Task: estimate the rev-vdW-DF2 result for HfTe5 [Cmcm, no. 63].
Answer: magnetic moment 0.0 μB per atom

Task: estimate the r²SCAN result for Ca6MnN5 [P63/mcm].
Answer: formation energy -1.0 eV per atom

Task: estimate the r²SCAN result for the (010) Mg2Pt4Si3 surface [Cmce, no. 64].
Answer: surface energy 1.2 J/m²

Task: estimate the r2SCAN+U result for Mn2FeNbO6 [R3, no. 146].
Answer: gain of a non-collinear order over the lowest collinear one 0.5 meV per magnetic atom, gain of a non-collinear order with the crystal held 0.0 meV per magnetic atom, gain of a non-coplanar order over the lowest flat or collinear one 0.0 meV per magnetic atom, gain of the lowest order found, collinear or not, over the try's own 0.5 meV per magnetic atom, angle between the nearest spins that lie on no one line 95 ° and net moment per magnetic atom with spins free to turn 0.00 μB

Q: What does r²SCAN give for the (01-12) surface of Na2BaMg(PO4)2 [P-3]?
A: The surface energy is 0.7 J/m².

Task: estimate the r2SCAN+U result for MgNi2F6 [P-31m, no. 162].
Answer: density 4.35 g/cm³ and energy above competing phases 28 meV/atom

Q: What does r2SCAN+U give for CuMn2(PO4)3 [P-1]?
A: The bulk modulus is 83 GPa.

Experiment gives Li3Al(BO3)2 (P-1) a volume of 9.58 Å³/atom (diffraction).
Q: What does r²SCAN give for Li3Al(BO3)2 [P-1]?
A: The volume is 9 Å³ per atom.

Q: What does r²SCAN give for Nb2CS MAX phase [P63/mmc, no. 194]?
A: The shear modulus is 98 GPa and the Young's modulus is 252 GPa.

Task: estimate the r²SCAN result for Sc3TiO6 [R3].
Answer: formation energy -3.6 eV per atom

Task: estimate the r2SCAN+rVV10 result for LiMoS2 [P-1].
Answer: bulk modulus 91 GPa

Q: What does r2SCAN+rVV10 give for the (11-20) surface of nickeline (NiAs) [P63/mmc] (no spin)?
A: The surface energy is 1.2 J/m².

Task: estimate the HSE06 with spin-orbit coupling result for AgSn2As3 [Cc, no. 9].
Answer: computed band gap 0.0 eV

Task: estimate the the RPA on a second structure type (on r2SCAN's orbitals) result for CsCdAs [P4/nmm, no. 129].
Answer: relative energy of the half-Heusler form by the RPA 534 meV per atom

Measurements on CdSe (P63mc) find a cohesive energy of 2.46 eV per atom (Born-Haber cycle) and a formation enthalpy of -136.6 kJ/mol, or -0.7079 eV/atom (α, 298.15 K, emf).
Q: What does the RPA on formation and cohesion (on r2SCAN's orbitals) give for wurtzite CdSe [P63mc]?
A: The cohesive energy by the RPA is 2.42 eV per atom and the formation energy by the RPA is -0.73 eV per atom.

Task: estimate the PBEsol+DMFT at 600 K with a fixed double counting, paramagnetic result for ScTaC2 [I41/amd, no. 141].
Answer: paramagnet's gap by DMFT 0.0 eV, mass enhancement by DMFT 1.01, electronic heat capacity coefficient γ by DMFT, per formula unit 1.4 mJ/(mol K²), largest instantaneous local moment along one axis by DMFT 1.60 μB and paramagnet's largest lasting local moment along one axis by DMFT 0.00 μB

Q: What does PBEsol give for the (10-10) surface of Ti2Ni3Zn [P-3m1] (no spin)?
A: The surface energy is 2.2 J/m².

Q: What does r²SCAN give for K8Sb2Se [P3m1]?
A: The formation energy is -0.7 eV per atom.

Task: estimate the r2SCAN+DMFT at 600 K with a fixed double counting, paramagnetic result for Mn2Ge [P63/mmc, no. 194].
Answer: paramagnet's gap by DMFT 0.0 eV, largest instantaneous local moment along one axis by DMFT 3.51 μB and paramagnet's largest lasting local moment along one axis by DMFT 3.29 μB

Q: What does r²SCAN give for NiIrSi [F-43m, no. 216]?
A: The density is 11.49 g/cm³, the energy above competing phases is -10 meV/atom, the cohesive energy is 6.06 eV/atom and the states at Fermi level is 0.39 per eV per atom.

Q: What does r²SCAN give for Cu2Cr3SbS8 [R-3m, no. 166]?
A: The bulk modulus is 93 GPa.

In the lab, Sr2MgSi2O7 (P-421m) shows a bulk modulus of 107 GPa (high-pressure synchrotron X-ray diffraction).
Task: estimate the r²SCAN result for melilite-type Sr2MgSi2O7.
Answer: bulk modulus 95 GPa

Task: estimate the derived from the RPA on formation and cohesion (on r2SCAN's orbitals) result for HfP2 [Pnma, no. 62].
Answer: formation energy of a compound per P atom by the RPA -1.46 eV

Q: What does r²SCAN give for the (110) Heusler Pd2MnSn surface?
A: The work function is 4.5 eV.

Q: What does r²SCAN give for CoGa3 [P42/mnm, no. 136]?
A: The bulk modulus is 114 GPa.

Q: What does r²SCAN give for the (11-1) BaCaCoN2 surface [C2/m, no. 12]?
A: The surface energy is 0.7 J/m².

Task: estimate the r²SCAN result for NiRh2S4 [C2/m].
Answer: magnetic moment 0.0 μB per atom

Q: What does r2SCAN+U give for Na2Mn3O7 [P-1, no. 2]?
A: The shear modulus is 34 GPa and the Young's modulus is 90 GPa.

Task: estimate the r2SCAN+rVV10 result for the (10-11) surface of CaSnSe2 [R-3m].
Answer: surface energy 0.5 J/m²

Q: What does r²SCAN give for Fe3NiSi [R-3m, no. 166]?
A: The formation energy is -0.2 eV per atom.

Q: What does r2SCAN+rVV10 give for HgCdTeS [R3m, no. 160]?
A: The formation energy is -0.4 eV per atom.

Task: estimate the the RPA on formation and cohesion (on r2SCAN's orbitals) result for CaCu4In [F-43m, no. 216] (remark: from fcc In).
Answer: formation energy by the RPA -0.185 eV per atom